Formula; Space group; System; Method; V/N [Å³/atom]; expt.
Ga2Ge3Bi5; Pm; -; r²SCAN+rVV10; 28.8; -
Ga3VO6; Pbca; -; r²SCAN+U; 11.1; -
NbCo2CdP3; Pm; -; r²SCAN+rVV10; 14.2; -
K4MgP2; R-3m; -; LAK; 36.0; -
CuBe2GaTe4; I-4; -; r2SCAN; 24.8; -
Ti5In9Ge6; P2_1; -; r2SCAN; 21.7; -
Ru3P4; C2/m; -; r²SCAN+rVV10; 13.9; -
BaAcGe3; I-42d; -; HSE06; 30.3; -
Co6Ni4Pd3Cu11; P2/m; -; r2SCAN; 11.6; -
YMo2N3; P2/m; -; r2SCAN; 12.9; -
La2CoSb3; P4mm; -; r²SCAN+rVV10; 27.7; -
In2AlAs3; Cmc2_1; -; r²SCAN+rVV10; 26.1; -
BaNi2SiO6; Cm; -; r²SCAN+U; 12.6; -
Ca2RuSbO7; Imma; -; HSE06; 12.3; -
TiCu3Si3; P4/nmm; -; r2SCAN; 13.6; -
Sr2AuGaS4; Pmm2; non-spin-polarized; r2SCAN; 26.4; -
Ca2PtRhF8; C2/m; -; HSE06; 14.8; -
BaSrGa2Se5; Pbca; -; r2SCAN; 28.1; -
Ti6IrCu; C2/m; -; r2SCAN; 15.8; -
LiGeSe; C2/c; -; r²SCAN+rVV10; 21.7; -
La3LuO6; C2/m; -; r2SCAN; 15.9; -
ScRu2Si2; I4/mmm; -; r2SCAN; 15.7; -
CoInTeO5; P2_1; -; r²SCAN+U+rVV10; 11.8; -
NbMoMn3P5; P2_1/m; -; r²SCAN+rVV10; 14.1; -
Ti3BO; Pnma; -; PBEsol; 11.2; -
NiAs2S4; P21/m; -; r²SCAN+rVV10; 20.3; -
CuHg3AlO5; P21/c; -; r²SCAN+rVV10; 13.6; -
Cs3AuPb2Sn2; Pmmn; -; r²SCAN+rVV10; 42.8; -
LaHfAsO6; P312; -; r²SCAN+rVV10; 13.3; -
Mn2ZnSi3; Amm2; -; r2SCAN; 11.5; -
Ta3Te; C2/m; -; r2SCAN; 22.4; -
FeTe2; C2/m; -; r²SCAN+rVV10; 24.5; FeTe2 (Pnnm): volume 21.44 Å³/atom (diffraction)